DFT results

PET-OMat-S (machine-learned potential) predicts that MnCo<sub>6</sub>Pt [#123] has an elastic stiffness coefficient c<sub>44</sub> of 119.9 GPa.
rev-vdW-DF2 predicts that ScBN<sub>2</sub> [#189] has a volume per atom of 10.7 Å^3/atom.
PET-OMat-S (machine-learned potential) predicts that Al4SbAs2P [P-42m] has a ΔE<sub>f</sub> of -0.40 eV per atom.
mBJ predicts that Ca<sub>4</sub>SnPbO<sub>8</sub> [#10] (-3% biaxial strain in the (100) plane) has a calculated bandgap energy of 3.36 eV.
r²SCAN+rVV10 predicts that pyrite iridium ditelluride (remark: doubtful: it includes the strain energy of another functional's geometry) has a ΔE<sub>f</sub> of -0.28 eV per atom.
MACE-MPA-0 (machine-learned potential) predicts that RbLi4La [P6/mmm] (-1% uniaxial strain along [0001]) (remark: doubtful: it relaxed to a cell whose proportions differ from the given one's by over 8%) has an energy relative to the unstrained structure of 0.161 meV per atom and an axial stress under uniaxial loading (tensile positive) of -0.138 GPa.
HSE06@PBE predicts that Ba2H3NO6 [P-62m] (+2% uniaxial strain along [0001], other dimensions held) has a calculated E<sub>g</sub>^dir of 4.560 eV.
LDA gives ScSbSe<sub>3</sub> [#62] a ΔE<sub>f</sub> of -0.96 eV per atom.
GGA-PBE predicts that Pr3AlC [Pm-3m] has a ΔE<sub>f</sub> of -0.29 eV per atom.
optB86b-vdW gives PbHfO<sub>2</sub>S [#123] (at 6 GPa) a m<sub>e</sub>* of 0.17 m_e.
GW (G₀W₀@PBE) gives GaAl<sub>3</sub>O<sub>6</sub> [#146] a calculated bandgap energy of 7.36 eV. In the lab, GaAl3O6 (alloy, R-3c) shows a band gap of 7.88 eV (film, XPS energy-loss onset).
GGA-PBE predicts that Fe<sub>3</sub>CoB<sub>4</sub> [#20] (remark: doubtful: it includes the strain energy of another functional's geometry) has an energy relative to the ordered Imm2 structure of 10.68 meV per atom.
GGA-PBE gives In<sub>5</sub>P<sub>4</sub>As [#44] an a-axis lattice constant of 4.247 Å, a unit cell dimension b of 21.23 Å, a cell length c of 5.999 Å, a crystal density of 4.745 g/cm³ and a mean NN distance of 2.589 Å.
GGA-PBEsol predicts that MgCu2-type ZrZn<sub>2</sub> (at 5 GPa) has an a-axis lattice constant of 7.192 Å, a crystal density of 7.928 g/cm³, a mean NN distance of 2.689 Å, a minimum first-shell coordination distance d<sub>min</sub> of Zr of 2.982 Å, a first-shell Zr bond distance (max.) of 3.114 Å and a relative change in volume ΔV/V<sub>0</sub> of -3.838 %. Measurements on ZrZn2 (Fd-3m) at ambient pressure find a = 7.397 Å (diffraction). Measurements on ZrZn2 (cubic, Fd-3m) at ambient pressure find a density of 7.16 g/cm³.
GGA-PBE predicts that SnSi<sub>2</sub>C<sub>3</sub> [#156] has a hole conductivity effective mass (directional harmonic mean) of 0.458 m_e, a G<sub>VRH</sub> of 121.8 GPa, a polycrystalline Young's modulus (Hill) of 290.4 GPa, an elastic stiffness coefficient c<sub>11</sub> of 346.4 GPa and an elastic stiffness coefficient c<sub>12</sub> of 67.49 GPa.
GGA-PBE predicts that ScGaO<sub>3</sub> [#62] (-1.5% uniaxial strain along [001]) has a volume per atom of 10.3 Å^3/atom.
CHGNet 0.3.0 (machine-learned potential) predicts that Li2BiNbO6 [R-3] has an elastic stiffness coefficient c<sub>11</sub> of 96.98 GPa, an elastic stiffness coefficient c<sub>12</sub> of -14.94 GPa, an elastic stiffness coefficient c<sub>13</sub> of 110.2 GPa, an elastic stiffness coefficient c<sub>33</sub> of 123.1 GPa and an elastic stiffness coefficient c<sub>44</sub> of 55.30 GPa.
PW91 gives NbWO<sub>4</sub> [#65] (+3% biaxial strain in the (001) plane, other dimensions held) a N(E) within ~0.2 eV of E<sub>F</sub> of 0.534 states/eV per atom.
GGA-PBE gives rock-salt YSb [Fm-3m] a volume per atom of 29.7 Å^3/atom. In the lab, it shows a volume of 29.28 Å³/atom (diffraction).
GGA-PBEsol gives InScGaAlO<sub>6</sub> [#146] (+1.5% uniaxial strain along [0001]) an energy relative to the unstrained structure of 1.675 meV per atom and an axial stress under uniaxial loading (tensile positive) of 3.666 GPa.
r²SCAN predicts that MgZnO2 [Pmmn] (+2.4% uniaxial strain along [001]) has a hole conductivity effective mass (directional harmonic mean) of 1.343 m_e, an energy relative to the unstrained structure of 4.250 meV per atom and an axial stress under uniaxial loading (tensile positive) of 5.938 GPa.
r²SCAN gives CaCd<sub>2</sub>Sb<sub>2</sub> [#164] a calculated E<sub>g</sub>^dir of 0.551 eV.
vdW-DF predicts that Ru<sub>2</sub>Ni [#129] (-2% biaxial strain in the (100) plane) has a N(E) within ~0.2 eV of E<sub>F</sub> of 1.269 states/eV per atom.
HSE06@PBE gives MgH4ZnO4 [P2/m] (+1.2% biaxial strain in the (100) plane) a calculated E<sub>g</sub>^dir of 5.098 eV.